Calculated properties

Crystal & Symmetry & Case & Method & Remark & Result & lab value \\
\hline
La2NiZn & Amm2 & +1.5% biaxial strain in the (001) plane & MS0 & - & average volume per atom 25.2 Å^3/atom & - \\
intermetallic Sc₂PdRh & P4/mmm, No. 123 & - & rMS-RPBEl & - & N(E) within ~0.2 eV of EF 0.512 states/eV per atom; mean Fermi speed 5.610 10⁵ m/s & - \\
indium gallium antimonide InGa₂Sb₃ & C222₁, No. 20 & - & DFT (PBEsol) & - & softest optical mode frequency at q = 0 (negative if unstable) 39.90 cm-1; average lattice thermal conductivity at 300 K 11.24 W/m·K; mean phonon thermal conductivity κph at 300 K, excluding phonon-isotope scattering 11.31 W/m·K & - \\
rubidium potassium palladium carbide RbKPdC₂ & P3m1, No. 156 & - & MACE-MPA-0 (machine-learned potential) & - & average volume per atom 25.1 Å^3/atom & - \\
full-Heusler ScCo₂Sn & - & - & vdW-DF-C09 & - & N(E) within ~0.2 eV of EF 0.442 states/eV per atom; mean Fermi speed 3.649 10⁵ m/s; DOS spin polarization near EF 61.37 %; maximum local spin moment 0.538 Bohr magnetons & ordered moment 0.55 μB (for Co, magnetization at 5 K) \\
Zn₃CdO₂SeS & P1, No. 1 & - & DFT (PBEsol) & - & electron effective mass m* 0.09 m_e & - \\
intermetallic CaHf₂Ir₂ & Fmmm, No. 69 & - & AM05 & - & N(E) within ~0.4 eV of EF 0.608 states/eV per atom & - \\
ordered HfS₀.₅Se₁.₅ & P3̄m1, No. 164 & - & DFT-LDA & doubtful: it includes the strain energy of another functional's geometry & formation energy from the elements -1.41 eV per atom & - \\
SrCO3 & R3m & -1.5% uniaxial strain along [0001] & DFT-LDA & - & elastic strain energy 0.517 meV/atom; stress along the uniaxial loading direction (positive for tension) -0.630 GPa & - \\
ordered In₀.₂₅Ga₀.₇₅P₀.₂₅Sb₀.₇₅ & Pmm2, No. 25 & - & r2SCAN meta-GGA & - & softest optical mode frequency at q = 0 (negative if unstable) 39.66 cm-1 & - \\
Cu₂HgGeS₂Te₂ & Fmm2, No. 42 & (010) biaxial strain, ε = +1.6% & r2SCAN meta-GGA & without LO-TO splitting & highest phonon wavenumber at q = 0 (without LO–TO splitting) 299 cm-1 & - \\
intermetallic SrNiCu₂ & R3̄m, No. 166 & - & DFT (PBEsol) & - & θD from the mean sound velocity 285.4 K & - \\
ordered CaSe₀.₈Te₀.₂ & I4/m, No. 87 & - & DFT (PBEsol) & - & compression modulus 49 GPa & - \\
lead silver selenide PbAg₂Se₂ & P3̄m1, No. 164 & - & DFT-LDA & - & softest optical mode frequency at q = 0 (negative if unstable) 62.02 cm-1 & - \\
NiAs-type BaO & - & (101̄0) in-plane biaxial strain of +2%, no out-of-plane cell relaxation & B3PW91 & - & computed minimum direct band gap 4.239 eV & unstrained BaO (NaCl type, Fm-3m): smallest direct gap 3.98 eV (single crystal, 2 K, direct gap at X point) \\
stannite-type Cu₂CdSnS₄ & - & ε_[001] = +2.4%, uniaxial & BEEF-vdW & without LO-TO splitting & highest phonon wavenumber at q = 0 (without LO–TO splitting) 315 cm-1 & - \\
AgCuMgSnTe₄ & I4̄, No. 82 & ε_[001] = +1%, uniaxial & DFT-LDA & - & elastic strain energy 0.375 meV/atom; stress along the uniaxial loading direction (positive for tension) 0.310 GPa & - \\
gallium antimonide GaSb & - & P = 1 GPa & DFT-LDA & - & average volume per atom 27.2 Å^3/atom & - \\
Te & P3₁21, No. 152 & ε_[0001] = -1%, uniaxial & DFT (PBEsol) & doubtful: it relaxed to a cell whose proportions differ from the given one's by over 8% & elastic strain energy 0.537 meV/atom; stress along the uniaxial loading direction (positive for tension) -0.527 GPa & - \\
ordered Hf₀.₇₅Ti₀.₂₅N & I4/mmm, No. 139 & - & optB88-vdW & - & N(E) within ~0.2 eV of EF 0.358 states/eV per atom & - \\
calcium ruthenium boride CaRu₃B₂ & P6/mmm, No. 191 & - & r2SCAN meta-GGA & - & average volume per atom 13.1 Å^3/atom & - \\
potassium barium arsenide KBaAs & F4̄3m, No. 216 & - & SCAN & - & computed minimum direct band gap 1.547 eV & - \\
gold zinc aluminum telluride AuZn₂AlTe₄ & I4̄2m, No. 121 & - & PET-OMat-S (machine-learned potential) & - & compression modulus 44 GPa & - \\
Sr₂SbI & R3̄m, No. 166 & - & HSE06 hybrid DFT & - & computed minimum direct band gap 2.064 eV; directionally averaged hole effective mass (harmonic mean) 0.537 m_e & - \\